Simulation summary

In the lab, HgIn2Te4 (I-4) shows a band gap of 0.86 eV and a band gap of 0.86 eV (defect chalcopyrite (uncertain), 298 K). According to HSE, defect chalcopyrite HgIn2Te4 in I-4 has a calculated minimum vertical gap between the valence and conduction bands of 1.30 eV, a calculated band-gap energy (incl. SOC) of 0.99 eV and a calculated SOC-corrected minimum direct gap of 0.99 eV. At the HSE level, (H₃O)C₂O₂Cl₂F·5H₂O in P1̄, #2 shows a calculated minimum vertical gap between the valence and conduction bands of 6.57 eV and a calculated band-gap energy (incl. SOC) of 6.54 eV. According to HSE, Fr₂KI₃ (francium potassium iodide) in P3̄m1, #164 has a calculated minimum vertical gap between the valence and conduction bands of 4.59 eV, a calculated band-gap energy (incl. SOC) of 4.23 eV and a calculated SOC-corrected minimum direct gap of 4.23 eV. At the HSE level, C₁₄H₁₂BrClN₂O₄ in P2₁, #4 shows a calculated minimum vertical gap between the valence and conduction bands of 3.86 eV and a calculated band-gap energy (incl. SOC) of 3.84 eV. According to HSE, CsTl2AgCl4 in Cmcm has a calculated minimum vertical gap between the valence and conduction bands of 3.72 eV, a calculated band-gap energy (incl. SOC) of 3.59 eV and a calculated SOC-corrected minimum direct gap of 3.60 eV. At the HSE level, Fr₃RbSe₂ (francium rubidium selenide) in P4̄m2, #115 shows a calculated minimum vertical gap between the valence and conduction bands of 2.20 eV, a calculated band-gap energy (incl. SOC) of 2.07 eV and a calculated SOC-corrected minimum direct gap of 2.17 eV. At the HSE level, Rb₂MnI₄ (rubidium manganese iodide) in P2₁/m, #11 shows a calculated minimum vertical gap between the valence and conduction bands of 4.39 eV and a calculated band-gap energy (incl. SOC) of 4.21 eV. Experiment gives MoO3 (orthorhombic alpha-MoO3, Pnma) a smallest direct gap of 3.2 eV (nanostructure, diffuse reflectance spectroscopy). Experiment gives MoO3 (α) a band gap of 3.0 eV (approximate, reported values vary from 2.7 to 3.2 eV). At the GW (G₀W₀@r2SCAN) level, beta′-MoO3 in P21/c shows a calculated minimum vertical gap between the valence and conduction bands of 3.08 eV, a QP renormalization factor Z_VBM of 0.72, a QP weight at the CBM of 0.77, a calculated band-gap energy (incl. SOC) of 3.07 eV and a calculated SOC-corrected minimum direct gap of 3.07 eV. According to HSE, CuMg₃O₄ (copper magnesium oxide) in Cmmm, #65 has a calculated minimum vertical gap between the valence and conduction bands of 3.10 eV. At the HSE level, CoMnSe2 in P-4m2 shows a calculated minimum vertical gap between the valence and conduction bands of 2.30 eV. According to r²SCAN, Ca₃BiO₃Cl₃ in Pnma, #62 has a calculated minimum vertical gap between the valence and conduction bands of 4.63 eV and a calculated band-gap energy (incl. SOC) of 4.36 eV. According to HSE, C₁₀H₂₂N₄S₂ in P2₁/c, #14 has a calculated minimum vertical gap between the valence and conduction bands of 5.33 eV and a calculated band-gap energy (incl. SOC) of 5.32 eV.